r2SCAN+SOC run on TiPd₂In(101̄0) surface in P6₃/mmc, hexagonal, 7.6-Å-thick slab (remark: doubtful: it includes the strain energy of another functional's geometry) finished: surface energy per unit area = 1.67 J m-2
PET-MAD-S 1.6 (machine-learned potential) run on Cs₂CaICl₃ in Immm, orthorhombic finished: E_f = -2.33 eV/atom
hybrid DFT (HSE06) run on BaCuSF in P4/nmm, (100) surface, 12.1 Å film finished: conduction band minimum below the vacuum level = 1.34 eV
DFT (r2SCAN) run on Rh₃Pt in P6₃/mmc, hexagonal, V_Pt⁰ center, supercell size: 24 atoms finished: mean radial displacement of the defect's first coordination shell (positive outward) = -0.066 Å, largest displacement magnitude among host-lattice atoms = 0.069 Å
DFT (r2SCAN) run on ZrTiZnGa in I-4m2 finished: a-axis lattice constant = 4.190 Å, lattice parameter c = 7.706 Å
HSE12 run on Hf₂Nb₂VC₅ in R3m, rhombohedral finished: density of electronic states g(E) within roughly 0.4 eV on either side of the Fermi level = 0.236 states/eV per atom
r2SCAN+SOC run on V₃Pd₂ in I4/mmm, tetragonal, W_V center (13-fold site), substituted fraction x = 1/15 finished: density of electronic states g(E) within roughly 0.4 eV on either side of the Fermi level = 0.841 states/eV per atom
DFT (LDA) run on CaMnCl₄ in P2/m, monoclinic, isolated sheet, 2-layer finished: maximum site-projected spin moment = 4.791 μB
SCAN run on Ti₆Al₂O(0001) surface in P3̄m1, trigonal, 9.3-Å-thick slab (remark: doubtful: it includes the strain energy of another functional's geometry) finished: surface energy per unit area = 2.43 J m-2
AM05 run on Pt₄NiAl₂Co₃ in Amm2, orthorhombic finished: magnetization M = 0.58 μ_B/atom
rev-vdW-DF2 run on Zr₄IrGa in P4/mcc, tetragonal finished: density of electronic states g(E) within roughly 0.4 eV on either side of the Fermi level = 1.211 states/eV per atom
DFT-PBEsol run on YbCu₂ in I4₁/amd, tetragonal finished: a-axis lattice constant = 5.179 Å, lattice parameter c = 6.929 Å, theoretical density = 10.73 g/cc, mean nearest-neighbour (NN) spacing = 2.648 Å, average distance from Yb to its 16 nearest neighbors = 3.016 Å
DFT-PBEsol run on Ta2W2C3Si in C2/m, (010) surface, 4.6 Å film finished: surface energy per unit area = 2.78 J m-2
DFT-PBEsol run on β-OsP₄(001) surface, 4.7-Å-thick slab finished: theoretical energy band gap = 0.00 eV [measured: bulk OsP4 (h, triclinic, P-1): band gap 0.6 eV (powder, 450 to 500 K, thermal gap, twice the resistivity activation energy, resistivity vs temperature)]
BEEF-vdW run on Sc3Zn2Ga in P4/mmm, neutral Sc-on-Zn antisite, 24-atom cell finished: density of electronic states g(E) within roughly 0.4 eV on either side of the Fermi level = 0.984 states/eV per atom
DFT-PBEsol run on Au₄In₄SnBi₃ in Pm, monoclinic finished: volume = 25.3 Å^3/atom
EAM (force field) run on Co₄NiCu in P3m1, trigonal finished: volume = 11.2 Å^3/atom
DFT (LDA) run on HfZrMoN₃ in P6̄m2, hexagonal finished: density of electronic states g(E) within roughly 0.4 eV on either side of the Fermi level = 0.547 states/eV per atom
DFT-PBEsol run on Pd2AuSn in P4/mmm, neutral Pd-on-Au antisite, 32-atom cell, from the pure elements finished: defect formation enthalpy ΔHf = -0.74 eV
hybrid DFT (HSE06) run on Mo2RuTe4 in P-1 finished: theoretical energy band gap = 0.52 eV
DFT-PBEsol run on Sr2YAg2 in P4/mbm, Cd substituting for Ag, 1 in 12 finished: substitution energy E_sub = 0.05 eV
hybrid DFT (HSE06) run on LaRhAgGa₂(100) surface in P4/nmm, tetragonal, 8.6-Å-thick slab finished: density of electronic states g(E) within roughly 0.2 eV on either side of the Fermi level = 0.513 states/eV per atom
PET-OMat-S (machine-learned potential) run on Be₂Si₂P₃As in C2, monoclinic, Ge_Si center, substituted fraction x = 1/16 finished: substitution energy E_sub = 0.37 eV
DFT-PBEsol run on In₅P₂As₂Sb(010) surface in Cm, monoclinic, 8.6-Å-thick slab finished: ionization potential (IP) = 4.96 eV
DFT-PBEsol run on La3PtTe2, (100) film, about 9 Å thick (on the ordered crystal's own axes) finished: density of electronic states g(E) within roughly 0.2 eV on either side of the Fermi level = 0.918 states/eV per atom
DFT (LDA) run on Sn₃ZnO₄ in Amm2, orthorhombic, isolated sheet, 1-layer finished: harmonic average of the effective mass of holes over crystal directions = 4.754 m0
hybrid DFT (HSE06) run on YAlSi₂(101̄1) surface in P3̄m1, trigonal, 10.1-Å-thick slab finished: work function φ = 4.27 eV
r2SCAN+D3(BJ) run on ordered SnAs₀.₈P₀.₂(100) surface in I4/mmm, tetragonal, 8.0-Å-thick slab finished: work function φ = 4.96 eV
hybrid DFT (HSE06) run on ScAl₂Si in I4̄m2, tetragonal finished: density of electronic states g(E) within roughly 0.2 eV on either side of the Fermi level = 0.276 states/eV per atom, average vF = 7.725 10⁵ m/s
mBEEF run on Hf₃Nb₃B₄ in Amm2, orthorhombic finished: volume = 13.2 Å^3/atom
DFT (r2SCAN) run on Ca2TaPt3Ge4 in C222, Al substituting for Ge (site 3 of 3), 1 in 12 finished: density of electronic states g(E) within roughly 0.4 eV on either side of the Fermi level = 0.416 states/eV per atom
HSE06+D3(BJ) run on 1T-ZrSe₂ finished: theoretical energy band gap = 0.97 eV [measured: band gap 1.12 eV (single crystal, optical absorption)]